Calculated properties

* beta-zirconium monosilicide, uniaxially strained by -1% along [001]: PET-OMat-S (machine-learned potential) mean atomic volume 17.6 A^3/atom [experiment: unstrained ZrSi (Cmcm): volume 17.49 Å³/atom (diffraction)]
* Co2PtNiSi2 in P-4m2: r2SCAN mean atomic volume 12.8 A^3/atom
* Pt$_{2}$Zr$_{3}$Si$_{4}$ in C2/m, biaxially strained by +1.5% in the (010) plane: revTPSS mean atomic volume 16.7 A^3/atom
* Cr3Si-type PtV$_{3}$, uniaxially strained by -2% along [111]: r2SCAN mean atomic volume 13.6 A^3/atom [experiment: unstrained PtV3 (Pm-3n): volume 13.95 Å³/atom (diffraction)]
* Au$_{5}$Pt$_{3}$ in Cmmm: PBEsol mean atomic volume 16.2 A^3/atom
* ZrS$_{2}$O$_{6}$ in P-3m1: LDA mean atomic volume 13.6 A^3/atom
* Sn$_{2}$TiY$_{3}$N$_{2}$ in P3m1: HSE06 mean atomic volume 18.8 A^3/atom
* Ni2Ag2In5Bi in P3m1, at 2 GPa: r2SCAN mean atomic volume 20.6 A^3/atom
* CaO2 in I4/mmm, at 4 GPa: LDA mean atomic volume 10.8 A^3/atom
* SnHgGePAs in Pm: r²SCAN+rVV10 mean atomic volume 24.5 A^3/atom
* NbFeF$_{6}$ in Fm-3m, at a pressure of 6 GPa: PBEsol mean atomic volume 15.1 A^3/atom [experiment: NbFeF6 (R-3) at ambient pressure: volume 14.92 Å³/atom (diffraction)]
* Al$_{2}$Cu$_{4}$Ru in I4mm: BEEF-vdW mean atomic volume 13.5 A^3/atom
* InPd$_{6}$Gd$_{2}$ in P-3m1: PBEsol mean atomic volume 18.5 A^3/atom
* LaGaAsBi in C2221, at 0.5 GPa: r2SCAN mean atomic volume 26.5 A^3/atom
* CdPb$_{5}$Se$_{3}$Te$_{3}$ in P3m1: GFN1-xTB (tight binding) mean atomic volume 27.9 A^3/atom
* C$_{6}$H$_{6}$S$_{6}$ in P2$_{1}$/c, uniaxially strained by +1.6% along [010]: HSE06+D3 mean atomic volume 14.1 A^3/atom [experiment: unstrained C6H6S6 (P21/c): volume 14.51 Å³/atom (293 K, diffraction)]
* SnZr$_{3}$ in P6$_{3}$/mmc: r2SCAN mean atomic volume 22.3 A^3/atom [experiment: SnZr3 (Pm-3n): volume 22.31 Å³/atom (diffraction)]
* Ga$_{2}$Ni$_{4}$YLa in P-6m2: mBEEF mean atomic volume 17.3 A^3/atom
* Ni$_{4}$RhHf$_{5}$ in P4/mmm: MACE-MPA-0 (machine-learned potential) mean atomic volume 16.5 A^3/atom
* PtTa2S4Se2 in C2/m, at 6 GPa: rev-vdW-DF2 mean atomic volume 18.2 A^3/atom
* Ni$_{2}$PtCoSi$_{4}$ in Pm, uniaxially strained by +1% along [100]: GFN1-xTB (tight binding) (remark: doubtful: it relaxed to a cell whose proportions differ from the given one's by over 8%) mean atomic volume 14.0 A^3/atom
* potassium lithium molybdate in I-4: PBEsol mean atomic volume 18.7 A^3/atom
* BaCa2NP in P4/mmm, at 3 GPa: PBEsol mean atomic volume 22.8 A^3/atom
* Fe2Co2Pd3 in R3m, +1.6% biaxial strain in the (0001) plane: MACE-MPA-0 (machine-learned potential) mean atomic volume 13.7 A^3/atom